First-principles data

At the GGA-PBEsol level, GaScYN$_3$ (space group P3m1) shows an elastic Debye temperature of 545.5 K.
According to GFN1-xTB (tight binding), In3GaN3As (space group Amm2) has an elastic Debye temperature of 255.7 K.
According to PET-OMAD-S (machine-learned potential), tetragonal perovskite lead titanate has an elastic Debye temperature of 329.3 K. Experimentally, it has a Debye temperature of 337 K (polycrystal, calorimetric, specific heat).
At the GGA-PBE level, HfWC2 (space group P4/mmm) shows an elastic Debye temperature of 551.7 K.
At the PBEsol+U level, strontium titanate (space group P4mm) (remark: doubtful) shows an elastic Debye temperature of 692.8 K. Experimentally, SrTiO3 (perovskite, Pm-3m) has a Debye temperature of 689.6 K (298 K, from elastic constants, from room-temperature elastic constants).
According to DFT-LDA, In2CN (space group R-3m) has an elastic Debye temperature of 443.9 K.
According to SevenNet-0 (machine-learned potential), PbSnSr$_2$O$_6$ (space group P4mm) has an elastic Debye temperature of 381.6 K.
According to WC, Mg2HgSeTe2 (space group P3m1) has an elastic Debye temperature of 164.4 K.
At the r2SCAN meta-GGA level, CuAu-type BiLi shows an elastic Debye temperature of 156.8 K. In the lab, it shows a Debye temperature of 133 K (calorimetric, T^3 term of low-temperature heat capacity in 1 kOe).
According to GGA-PBEsol, LaYSe3 (space group P3m1) has an elastic Debye temperature of 178.1 K.
At the GGA-PBE level, AgCo3 (space group Pm-3m) (on the lattice of RhCo3) shows an elastic Debye temperature of 444.8 K.
At the r²SCAN+rVV10 level, Sc2InGaN4 (space group Cmmm) shows an elastic Debye temperature of 693.0 K.
According to PET-OMat-S (machine-learned potential), B3AlP2As2 (space group Cm) has an elastic Debye temperature of 620.2 K.
According to PET-OMat-S (machine-learned potential), CaSnS2 (space group Cmmm) has an elastic Debye temperature of 323.8 K.
According to GFN1-xTB (tight binding), ordered AlP$_{0.25}$As$_{0.75}$ (space group Pc) has an elastic Debye temperature of 353.6 K.
According to DFT-LDA, In$_3$NPAs (space group P3m1) has an elastic Debye temperature of 264.5 K.
At the SCC-DFTB (tight binding) level, hexagonal diamond Si (space group P63/mmc) shows an elastic Debye temperature of 628.3 K. As measured, Si (cubic, Fd-3m) has a Debye temperature of 645 K (single crystal).
At the PET-MAD-S 1.6 (machine-learned potential) level, GaAlP2 (space group Pmn21) shows an elastic Debye temperature of 470.0 K.
According to MACE-MPA-0 (machine-learned potential), protactinium nitride (space group P6$_3$mc) has an elastic Debye temperature of 218.4 K.
At the r2SCAN meta-GGA level, SnIn (space group P6$_3$/mmc) shows an elastic Debye temperature of 139.2 K.
According to GGA-PBE, ZrHfCN (space group P4/mmm) has an elastic Debye temperature of 612.5 K.
At the GGA-PBE level, hafnium germanate (space group I-4m2) shows an elastic Debye temperature of 422.4 K.
According to GGA-PBE, hexagonal silver oxide has an elastic Debye temperature of 218.3 K. In experiments on Ag2O (Pn-3m), the Debye temperature is 90 K.
According to GGA-PBE, zinc oxide (space group P6$_3$mc) has an elastic Debye temperature of 397.9 K. In experiments on ZnO (wurtzite, P63mc), the Debye temperature is 416 K (calorimetric, low-temperature limit).